{"compound": "Ni3Zn22", "space_group": "C2/m", "method": "r²SCAN", "volume per atom [Å³ per atom]": 13.6}
{"compound": "Cu2In2Se3S", "space_group": "C2", "method": "r2SCAN+rVV10", "volume per atom [Å³ per atom]": 23.3}
{"compound": "Na4USe5", "space_group": "I4/m, no. 87", "method": "r²SCAN", "volume per atom [Å³ per atom]": 25.2}
{"compound": "Ce3SbAs2", "space_group": "Immm, no. 71", "method": "r2SCAN+rVV10", "volume per atom [Å³ per atom]": 29.7}
{"compound": "RhSb7Te16F48", "space_group": "P1, no. 1", "method": "r2SCAN+rVV10", "volume per atom [Å³ per atom]": 17.9}
{"compound": "NdThCo4", "space_group": "R3m, no. 160", "method": "r²SCAN", "volume per atom [Å³ per atom]": 16.3}
{"compound": "CsSrH3", "space_group": "Pm-3m, no. 221", "method": "r2SCAN+rVV10", "volume per atom [Å³ per atom]": 22.5}
{"compound": "TiNb2Mo", "space_group": "F-43m, no. 216", "method": "r²SCAN", "volume per atom [Å³ per atom]": 16.9}
{"compound": "ZrW2O8", "space_group": "P-3m1", "method": "rev-vdW-DF2", "volume per atom [Å³ per atom]": 16.5, "measured": "ZrW2O8 (P213): volume 17.44 Å³/atom (diffraction)"}
{"compound": "Fe4Ni15As", "space_group": "P4/mmm, no. 123", "method": "r²SCAN", "volume per atom [Å³ per atom]": 10.9}
{"compound": "Ga7Al8BiSb16", "space_group": "P1, no. 1", "method": "HSEsol", "volume per atom [Å³ per atom]": 29.1}
{"compound": "Cd3SeS2", "space_group": "Cmc2_1, no. 36", "method": "r²SCAN", "volume per atom [Å³ per atom]": 26.5}
{"compound": "Rh2HfSn", "space_group": "I4/mmm", "method": "r²SCAN", "volume per atom [Å³ per atom]": 16.7}
{"compound": "Ag2HgSnTeS3", "space_group": "Cm, no. 8", "method": "r2SCAN+rVV10", "volume per atom [Å³ per atom]": 26.1}
{"compound": "AgVF6", "space_group": "C2/m, no. 12", "method": "r²SCAN", "volume per atom [Å³ per atom]": 14.4}
{"compound": "1T-rhodium ditelluride", "space_group": "P-3m1, no. 164", "method": "r2SCAN+D4", "volume per atom [Å³ per atom]": 24.1, "measured": "RhTe2 (Pa-3): volume 22.27 Å³/atom (diffraction)"}